DFT results

Within HSE06, hexagonal KLuHgF6 in P-6, hexagonal is found to have a calculated E_gap of 5.28 eV.
Within r²SCANh, tetragonal LiAlP2 in P-421m, tetragonal is found to have a calculated E_gap of 1.89 eV.
monoclinic TaI3Br in Cm, monoclinic was studied in HSE06, where its calculated E_gap equals 1.46 eV.
rhombohedral KTlFe2O4 in R-3, rhombohedral was studied in r2SCAN, where its calculated E_gap equals 2.70 eV.
monoclinic LuSe2 in P21/c, monoclinic was studied in HSE06, where its calculated E_gap equals 0.55 eV.
half-Heusler TiNiSn in F-43m was studied in PBE, where its calculated E_gap equals 0.45 eV.
trigonal K2TeO3 in P-3, trigonal was studied in DD-r²SCANH with spin-orbit coupling, where its calculated E_gap equals 6.57 eV.
Within HSE06, tetragonal RbTlSe2 in I4/mcm, tetragonal is found to have a calculated E_gap of 1.91 eV.
Within r²SCAN+U, triclinic NaFeF3 in P-1, triclinic is found to have a calculated E_gap of 2.65 eV.
orthorhombic AgFe2OF5 in Imm2, orthorhombic was studied in HSE06, where its calculated E_gap equals 3.62 eV.
Within an optimally tuned hybrid with spin-orbit coupling, orthorhombic SrTi2O5 in Pmmn, orthorhombic is found to have a calculated E_gap of 5.70 eV.
Within PBE, BeIn2O4 in Fd-3m is found to have a calculated E_gap of 1.76 eV.
When PdSeS (PdS2 type) is measured, the band gap is 0.65 eV. Within HSE06, monoclinic PdSeS in Pc, monoclinic is found to have a calculated E_gap of 1.32 eV.
Experiment gives MoO3 (orthorhombic alpha-MoO3, Pnma) a band gap of 3.2 eV. rhombohedral MoO3 in R3c, rhombohedral was studied in r2SCAN, where its calculated E_gap equals 2.76 eV.
Within r2SCAN, tetragonal ZnMnF4 in I41md, tetragonal is found to have a calculated E_gap of 2.23 eV.
Within r²SCANh, monoclinic HfW2O8 in P2, monoclinic is found to have a calculated E_gap of 4.30 eV.